DFT results

Formula; Symmetry; Case; Theory; Remark; Result; lab value
Ga2Te5; I4/m; neutral Te vacancy (3-fold site), 28-atom cell, Te-rich; GGA-PBEsol; -; energy of formation 1.90 eV; -
β-Ge₃N₄; P6₃/m; -; HSE06; -; calculated electronic band gap 3.51 eV; -
CrTi₃ZrN₅; I4mm; -; r²SCAN; -; "average DOS within approximately ±0.2 eV of the Fermi level 0.352 states/eV per atom; spin polarization near the Fermi level -7.16 %; largest atomic spin magnetic moment 2.280 μ_B"; -
MnP-type CrP (100); -; 8.0 Å film; r²SCAN; doubtful; E_vac − E_F 4.78 eV; -
ordered Ta₀.₅Nb₀.₅Co₃; Fm3̄m; -; GGA-PBEsol; -; a-axis lattice constant 7.171 angstrom; -
tetragonal rutile VO₂ (001); -; 4.3 Å film; RPBE; -; "average DOS within approximately ±0.2 eV of the Fermi level 0.343 states/eV per atom; spin polarization near the Fermi level 98.94 %; largest atomic spin magnetic moment 0.843 μ_B"; -
ordered Sn₀.₅Ge₀.₅Se; Pmc2₁; -; HSE06; -; "calculated largest energy gap near the Fermi level 1.105 eV; calculated energy gap between occupied and unoccupied states 1.105 eV"; -
BeZnSe₂; P3m1; Br_Se (next to 3 Be and 1 Zn), 1 in 18; revPBE; doubtful; "total spin moment per cell 0.001 μ_B; largest atomic spin magnetic moment 0.000 μ_B"; -
TiSiO₄ (010); Cmmm; 6.4 Å film; rigid-ion Morse (force field); -; surface energy γ 1.53 J m-2; -
Co₃Cu₂; Immm; -; GGA-PBE; -; enthalpy of formation 0.10 eV atom⁻¹; -
Na₄MgTe₂Cl₂; I4/mmm; -; HSEsol; -; calculated electronic band gap 1.42 eV; -
IrRuNi₂Cu₄Al₈; Immm; -; GGA-PBE; -; enthalpy of formation -0.49 eV atom⁻¹; -
ordered Na₀.₅Li₀.₅Ta₀.₅Nb₀.₅O₃; R3; -; GGA-PBEsol; -; volume per atom 11.3 Å³/atom; -
CuPt-ordered In₀.₅Al₀.₅P (112̄0); R3m; 8.0 Å film; HSE03; -; calculated smallest valence-to-conduction band gap at the same k-point 2.262 eV; In0.5Al0.5P (zincblende random alloy, F-43m): smallest direct gap = 2.6 eV (film, low-temperature optical absorption)
LiPd₂Sb (110); Fm3̄m; 4.5 Å film; r²SCAN; -; average DOS within approximately ±0.2 eV of the Fermi level 0.464 states/eV per atom; -
ordered ThSi₀.₅Ge₀.₅ (010); Pmc2₁; 5.9 Å film; GGA-PBEsol; -; surface energy γ 1.53 J m-2; -
Co₂NiSi₆; P3̄m1; Zn_Si (next to 4 Co), 1 in 24; SevenNet-0 (machine-learned potential); -; substitution energy E_sub 0.41 eV; -
9R-ZnS (112̄0); -; 5.8 Å film; GGA-PBE; -; calculated smallest valence-to-conduction band gap at the same k-point 2.637 eV; bulk ZnS (sphalerite, F-43m): band gap = 3.7 eV (0 K)
Th₂CeO₆ (001); Immm; 11.7 Å film; r²SCAN+D4; -; surface energy γ 1.52 J m-2; -
Sc3AlN4; Pm-3m; -; r²SCAN+rVV10; -; volume per atom 10.8 Å³/atom; -
Pt₃TeSSe₄; Cm; I_Se (site 1 of 4), 1 in 12; r²SCAN+D3(BJ); -; average DOS within approximately ±0.4 eV of the Fermi level 0.277 states/eV per atom; -
SrHf₅ (110); P2/m; 8.3 Å film; r²SCAN; -; "average nearest-neighbor distance ⟨d_NN⟩ 2.966 angstrom; height difference between the highest and lowest nuclei in the film 7.702 angstrom; closest atom–atom distance 2.881 angstrom"; -
ordered AlP₀.₂Sb₀.₂As₀.₆; P1; Vac_Al⁰ (next to 2 As and 2 P), 30-atom cell; GGA-PBE; doubtful; "total spin moment per cell 0.001 μ_B; largest atomic spin magnetic moment 0.000 μ_B"; -
ordered ZnSnSb₀.₂₅P₁.₇₅; P1; -; r²SCAN; -; effective mass of electrons 0.09 mₑ; -